* WMoS2Se2 in P3m1, -1% uniaxial strain along [11-20]: DFT (LDA) (remark: doubtful) CBM effective mass 0.50 m0
* Li2ZrTeO6 in R3, #146, +1.6% biaxial strain in the (0001) plane, other dimensions held: DFT-PBE lowest optical-branch frequency at the BZ center (negative for an imaginary mode) 131.3 cm-1, ε∞ (isotropic average) 4.397, mean long-wavelength refractive index 2.097, Δn (ne − no) 0.047
* Sc4PtZn in C2/m, #12: PBE+rVV10L calculated E_gap 0.0 eV
* NaBiS2 in I41/amd, #141: DFT-PBE calculated minimum direct energy gap 0.968 eV; vs experiment: NaBiS2 (alloy, Fm-3m): band gap = 1.4 eV (nanostructure, optical absorption)
* Co2NBr in P3m1, on the lattice of Co2NCl: DFT-PBE (remark: doubtful) magnetic moment per atom 0.2 μB per atom
* ScAlO3 in P63/mmc, #194: DFT-r2SCAN CBM effective mass 1.42 m0
* ordered W0.25Mo0.75S2 in P-6m2, #187, +1% biaxial strain in the (0001) plane: GFN1-xTB (tight binding) (remark: doubtful: it relaxed to a cell whose proportions differ from the given one's by over 8%) mh* (harmonic average over directions) 0.835 m0, strain energy 2.145 meV atom⁻¹, direction-averaged in-plane stress σip (positive for tension) 1.935 GPa
* TiMo2VTe8 in Pm, #6, -3.6% biaxial strain in the (001) plane: PBE+D3(BJ) maximum first-shell bond length around tellurium 2.810 Å, εzz (z normal to the (001) plane) 4.287 %
* AlSi2TaO8 in I-4m2, #119: DFT-PBEsol CBM effective mass 1.21 m0
* hexagonal La2O3 in P-3m1: DFT-PBEsol total (electronic + ionic) dielectric constant 26; vs experiment: static permittivity = 30 (approximate value)
* SiO2 in C2, #5, +0.75% biaxial strain in the (001) plane: DFT-PBE strain energy 0.582 meV atom⁻¹, direction-averaged in-plane stress σip (positive for tension) 0.902 GPa
* GeHfCSn in R3m, #160: MACE-MPA-0 (machine-learned potential) (remark: doubtful: it includes the strain energy of another functional's geometry) enthalpy of formation 0.1 eV/atom
* ordered NbAs0.25P0.75 in Cc, #9, Cc order with 38% unlike pairs: DFT-PBEsol mean atomic volume 16 Å³/atom
* sarcopside-type Ni3P2O8 in P21/c, #14: PBE+U magnetic moment per atom 0.0 μB per atom
* NaY2FeO6 in R-3, #148, +3% uniaxial strain along [0001], other dimensions held: PBEsol+U (remark: doubtful) CBM effective mass 2.18 m0
* Cd2Hg2SeSTe2 in Pmm2, -2.25% biaxial strain in the (010) plane: PET-MAD-S 1.6 (machine-learned potential) strain energy 7.082 meV atom⁻¹, direction-averaged in-plane stress σip (positive for tension) -1.581 GPa
* LiCaP in P-62m: DFT-PBEsol a 6.909 Å, c 4.108 Å, mass density 2.288 g cm⁻³, average nearest-neighbor distance ⟨dNN⟩ 2.738 Å, smallest first-neighbour distance of lithium 2.623 Å, maximum first-shell bond length around lithium 3.258 Å
* NbAs in I41md: CHGNet 0.3.0 (machine-learned potential) mean atomic volume 18 Å³/atom; vs experiment: volume = 17.39 Å³/atom (diffraction)
* Li2H6SeSO10 in P1, #1: MACE-MPA-0 (machine-learned potential) isotropic shear modulus μ (Hill approximation) 10.95 GPa, E_VRH 27.80 GPa, νH 0.270, polycrystalline longitudinal sound velocity 3.946 km s⁻¹, transverse acoustic velocity vT in polycrystalline form 2.216 km s⁻¹, Debye temperature ΘD from the average sound velocity 331.8 K
* CSi3O8 in P3m1, #156: DFT-PBEsol CBM effective mass 0.61 m0
* Na4GeO3 in Cc, #9: MACE-MPA-0 (machine-learned potential) (remark: without LO-TO splitting) highest phonon wavenumber at q = 0 (without LO–TO splitting) 558 cm-1
* Al3NPAs in P3m1, #156: PET-OMat-S (machine-learned potential) (remark: without LO-TO splitting) highest phonon wavenumber at q = 0 (without LO–TO splitting) 651 cm-1
* Cu in Fm-3m, #225: DFT-PBE electronic density of states near the Fermi level (within about 0.2 eV) 0.298 states/eV per atom, mean magnitude of the group velocity on the Fermi surface 10.90 10⁵ m/s, isotropic shear modulus μ (Hill approximation) 47.84 GPa, E_VRH 128.2 GPa, elastic tensor component C11 167.0 GPa, elastic tensor component C12 117.4 GPa; vs experiment: shear modulus = 45.5 GPa (polycrystal, 291 K, worked, oscillation method), Young's modulus = 123 GPa (approximate), C11 = 170 GPa (fcc, single crystal, listed beside 0 K calculations), C12 = 121 GPa (fcc, single crystal, 298 K)
* MgSnN2 in P3m1, #156, at 4 GPa: DFT-HSE06 calculated E_gap 0.9 eV; vs experiment: MgSnN2 (alloy, Fm-3m) at ambient pressure: band gap = 2.3 eV
* YScV2Si4S4 in I4mm, #107, +2.4% biaxial strain in the (001) plane: DFT-r2SCAN mean atomic volume 17 Å³/atom
* YReRu2Si2 in Cmmm, #65: SevenNet-0 (machine-learned potential) B0 186 GPa
* TlBiSe2 in R-3m, #166, +1% biaxial strain in the (0001) plane: revPBE mean atomic volume 32 Å³/atom
* HfZr in P-6m2, -3% biaxial strain in the (0001) plane: DFT-PBEsol mean atomic volume 21 Å³/atom
* tetragonal ZnF2, -1.5% uniaxial strain along [001]: DFT-r2SCAN calculated E_gap 4.5 eV; vs experiment: unstrained ZnF2 (P42/mnm): band gap = 7.0 eV
* Hg2Cd2S3Se in P3m1: Stillinger-Weber (force field) B0 63 GPa
* HfNbC2 in P4/mmm, #123, +4.5% biaxial strain in the (001) plane: DFT-PBE electronic density of states near the Fermi level (within about 0.2 eV) 0.302 states/eV per atom, mean magnitude of the group velocity on the Fermi surface 7.034 10⁵ m/s, strain energy 83.29 meV atom⁻¹, direction-averaged in-plane stress σip (positive for tension) 22.41 GPa
* Cr2OSeBr2 in Pmm2, #25, on the lattice of Cr2OSBr2: DFT-PBEsol largest local magnetic moment (spin contribution) 3.417 μ_B